Computed values

Q: What does r2SCAN meta-GGA give for HfNi2Sb in P63/mmc, no. 194?
A: The resistivity ρa at T = 300 K is 37 micro-ohm cm and the c-axis resistivity at 300 K is 120 micro-ohm cm.

Task: estimate the PBEsol+SOC result for W2NiB2 in Immm.
Answer: resistivity ρa at T = 300 K 36 micro-ohm cm, b-axis resistivity at 300 K 35 micro-ohm cm and c-axis resistivity at 300 K 50 micro-ohm cm

Task: estimate the PBEsol+SOC result for B2Os in P63/mmc, no. 194.
Answer: resistivity ρa at T = 300 K 64 micro-ohm cm and c-axis resistivity at 300 K 32 micro-ohm cm
Experimentally, B2Os (orthorhombic, Pmmn) has a resistivity of 36 μΩ cm (ceramic, 300 K, four-probe ac resistivity).

Task: estimate the DFT (PBEsol) result for 2H-AgNiO2 in P63/mmc.
Answer: resistivity ρa at T = 300 K 130 micro-ohm cm and c-axis resistivity at 300 K 200 micro-ohm cm

Task: estimate the r2SCAN meta-GGA result for Sb3TeY4 in Pmmm, no. 47.
Answer: resistivity ρa at T = 300 K 20 micro-ohm cm, b-axis resistivity at 300 K 20 micro-ohm cm and c-axis resistivity at 300 K 21 micro-ohm cm

Q: What does DFT (PBEsol) give for CrPt8 in I4/mmm, no. 139?
A: The resistivity ρa at T = 300 K is 13 micro-ohm cm and the c-axis resistivity at 300 K is 12 micro-ohm cm.

Q: What does PBEsol+SOC give for LaPbPd in P-62m, no. 189?
A: The resistivity ρa at T = 300 K is 62 micro-ohm cm and the c-axis resistivity at 300 K is 36 micro-ohm cm.

Q: What does r2SCAN meta-GGA give for D023 Al3Hf?
A: The resistivity ρa at T = 300 K is 9.2 micro-ohm cm and the c-axis resistivity at 300 K is 19 micro-ohm cm.
Experiment gives Al3Hf (I4/mmm) a resistivity of 16.8 μΩ cm (293 K).

Task: estimate the r2SCAN meta-GGA result for PdPt2Sn4 in R-3m, no. 166.
Answer: resistivity ρa at T = 300 K 9.1 micro-ohm cm and c-axis resistivity at 300 K 25 micro-ohm cm

Q: What does r2SCAN meta-GGA give for AgSnTb in P63mc, no. 186?
A: The resistivity ρa at T = 300 K is 25 micro-ohm cm and the c-axis resistivity at 300 K is 72 micro-ohm cm.

Task: estimate the r2SCAN meta-GGA result for Ag2Sr in Imma, no. 74.
Answer: resistivity ρa at T = 300 K 8.1 micro-ohm cm, b-axis resistivity at 300 K 14 micro-ohm cm and c-axis resistivity at 300 K 10 micro-ohm cm

Q: What does r2SCAN meta-GGA give for Ge3NiTb in Cmmm, no. 65?
A: The resistivity ρa at T = 300 K is 20 micro-ohm cm, the b-axis resistivity at 300 K is 86 micro-ohm cm and the c-axis resistivity at 300 K is 24 micro-ohm cm.

Task: estimate the r2SCAN meta-GGA result for AsPd5Y in P4/mmm, no. 123.
Answer: resistivity ρa at T = 300 K 25 micro-ohm cm and c-axis resistivity at 300 K 16 micro-ohm cm

Q: What does DFT (PBEsol) give for Ge6Mn6Tb in P6/mmm, no. 191?
A: The resistivity ρa at T = 300 K is 62 micro-ohm cm and the c-axis resistivity at 300 K is 100 micro-ohm cm.

Q: What does r2SCAN meta-GGA give for As4PS3Sc8 in R-3m, no. 166?
A: The resistivity ρa at T = 300 K is 17 micro-ohm cm and the c-axis resistivity at 300 K is 17 micro-ohm cm.

Task: estimate the r2SCAN meta-GGA result for GeNiSc in Pnma, no. 62.
Answer: resistivity ρa at T = 300 K 42 micro-ohm cm, b-axis resistivity at 300 K 21 micro-ohm cm and c-axis resistivity at 300 K 51 micro-ohm cm

Task: estimate the r2SCAN meta-GGA result for NbW5 in Cmmm, no. 65.
Answer: resistivity ρa at T = 300 K 4.6 micro-ohm cm, b-axis resistivity at 300 K 4.8 micro-ohm cm and c-axis resistivity at 300 K 4.8 micro-ohm cm

Q: What does r2SCAN meta-GGA give for NbPt2 in Immm, no. 71?
A: The resistivity ρa at T = 300 K is 7.4 micro-ohm cm, the b-axis resistivity at 300 K is 13 micro-ohm cm and the c-axis resistivity at 300 K is 32 micro-ohm cm.

Task: estimate the PBEsol+SOC result for ordered Hf0.5Ti0.5B2 in P6/mmm, no. 191.
Answer: resistivity ρa at T = 300 K 5.4 micro-ohm cm and c-axis resistivity at 300 K 8.0 micro-ohm cm

Task: estimate the r2SCAN meta-GGA result for Sr2Ca2Mg in I4/mmm.
Answer: resistivity ρa at T = 300 K 22 micro-ohm cm and c-axis resistivity at 300 K 23 micro-ohm cm

Q: What does r2SCAN meta-GGA give for CuSiY in P63/mmc, no. 194?
A: The resistivity ρa at T = 300 K is 36 micro-ohm cm and the c-axis resistivity at 300 K is 93 micro-ohm cm.

Task: estimate the r2SCAN meta-GGA result for InN2Zr3 in P63/mmc, no. 194.
Answer: resistivity ρa at T = 300 K 88 micro-ohm cm and c-axis resistivity at 300 K 94 micro-ohm cm

Q: What does DFT (PBEsol) give for TiZn2 Laves phase?
A: The resistivity ρa at T = 300 K is 44 micro-ohm cm and the c-axis resistivity at 300 K is 48 micro-ohm cm.

Task: estimate the r2SCAN meta-GGA result for GaGe3Y4 in Pmm2, no. 25.
Answer: resistivity ρa at T = 300 K 16 micro-ohm cm, b-axis resistivity at 300 K 100 micro-ohm cm and c-axis resistivity at 300 K 53 micro-ohm cm